DFT results

[r2SCAN] GdScP2 (R-3m): total magnetic moment per atom = 1.75 μB/atom
[rVV10] rhombohedral CS14 (R-3m): strong-absorption onset (α = 10 μm⁻¹) = 2.409 eV, optical reflectance for 589 nm light = 24.95 %, 589 nm refractive index = 2.996, optical constant k at λ = 589 nm = 0.003, 193 nm refractive index = 2.115, optical constant k at λ = 193 nm = 0.793
[SCAN] Pb3Zn3Se5Te (P3m1) (remark: doubtful: it includes the strain energy of another functional's geometry): formation energy = -0.49 eV atom⁻¹
[PBEsol] Sr3SiO (Pnma), +4.5% shear strain between [010] and [001]: energy relative to the unstrained structure = 5.471 meV per atom, shear stress = 1.547 GPa
[SCAN] trigonal NbW4Si3C8 (P3m1): average DOS within approximately ±0.4 eV of the Fermi level = 0.437 states/eV per atom
[PET-OMat-S (machine-learned potential)] orthorhombic CaPd3Ge (Imma): Voigt–Reuss–Hill shear modulus = 23.14 GPa, E_VRH = 62.57 GPa, Poisson's ratio (Hill) = 0.352, polycrystalline longitudinal sound velocity = 3.647 km s⁻¹, isotropic aggregate VS = 1.744 km s⁻¹, Debye temperature (elastic) = 219.4 K
[PET-OMAD-S (machine-learned potential)] rhombohedral Pb3CdS4 (R-3m): bulk modulus B = 60 GPa
[HISS] tetragonal Sc2FeGa4Ge2 (I4/mmm): theoretical electronic band gap = 0.00 eV
[PBEsol] hexagonal PuF3 (P6_3/mmc), +1.6% uniaxial strain along [11-20]: cell parameter a = 4.061 Å, unit cell dimension c = 7.101 Å, density = 9.743 g cm⁻³, average nearest-neighbor distance = 2.337 Å, shortest F–neighbor distance in the first coordination shell = 2.335 Å, longest F–neighbour distance in the first coordination sphere = 2.679 Å; vs expt.: unstrained PuF3 (LaF3 type (tysonite), P63/mmc): a = 4.095, c = 7.254 Å; unstrained PuF3 (P63/mmc): density 9.488 g/cm³
[PBEsol] monoclinic MnBPb (P2_1/m), spins parallel: total magnetic moment per atom = 0.73 μB/atom
[PBEsol] chalcopyrite AgGaS2: cell volume per atom = 20.9 Å³ per atom; vs expt.: volume 21.15 Å³/atom (diffraction)
[r2SCAN+rVV10] tetragonal LaPtAs (I4_1md): formation energy = -1.44 eV atom⁻¹
[PBEsol] tetragonal MnCuPt6 (I4/mmm): density = 18.65 g cm⁻³, average nearest-neighbor distance = 2.723 Å, cell parameter a = 5.475 Å, unit cell dimension c = 7.659 Å, mean Cu-site bond distance (CN = 12) = 2.728 Å
[rev-vdW-DF2] CCl2F3I (Cmce), +2.4% uniaxial strain along [001], other dimensions held: me* = 2.99 m₀
[OFR2] tetragonal Sc3CoPt2 (P4/mmm): average DOS within approximately ±0.2 eV of the Fermi level = 0.475 states/eV per atom, degree of spin polarisation around EF = 10.87 %, maximum local spin moment = 1.143 Bohr magnetons
[HSE06] cubic Nb4Ti4Ru4Al3Ga (P-43m): total magnetic moment per atom = 0.50 μB/atom